First-principles data

C15 ScIr$_2$ (Fd$\bar{3}$m) by MACE-MPA-0 (a learned potential that was trained on PBE), at its own relaxed structure and not DFT's => formation energy -0.7 eV per atom [observed: formation enthalpy -198.9 kJ/mol, or -0.6872 eV/atom (powder, direct synthesis calorimetry)]
chalcopyrite CuGaTe2 (I-42d) by AM05 => G$_{iso}$ 26.9 GPa, polycrystalline Young's modulus E 69.1 GPa, ν$_{iso}$ 0.284, C$_{11}$ 77.1 GPa, C$_{12}$ 41.9 GPa, C$_{13}$ 41.6 GPa [observed: Young's modulus 60.4 GPa (chalcopyrite, ultrasound)]
brannerite-type MgV$_2$O$_6$ (C2/m) by rVV10 => formation energy -2.6 eV per atom [observed: formation enthalpy -2208.3 kJ/mol, or -2.5431 eV/atom (298 K)]
α-MnAs (P63/mmc) by optB86b-vdW => m$_{spin}$(Mn) 2.72 μ_B, m$_{spin}$(As) 0.10 μ_B [observed: ordered moment 3.3 μB (for Mn, at 4 K, by neutron diffraction), ordered moment 0.23 μB (NiAs type, for As, magnitude only, polarized neutron diffraction)]
WOF$_4$ (P$\bar{1}$) by r²SCAN => formation energy -2.8 eV per atom [observed: WOF4 (C2/m): formation enthalpy -1394.4 kJ/mol, or -2.4087 eV/atom (298.15 K)]
tetragonal Mn$_2$Sb (P4/nmm) by r²SCAN => average volume per atom 19 Å3/atom [observed: volume 18.17 Å³/atom (diffraction)]
cubic BaF2 (Fm-3m) by r2SCANh => average volume per atom 20 Å3/atom [observed: volume 19.86 Å³/atom (diffraction)]
Cd$_2$SiO$_4$ (Fddd) by PBE0 => computed minimum direct band gap 4.05 eV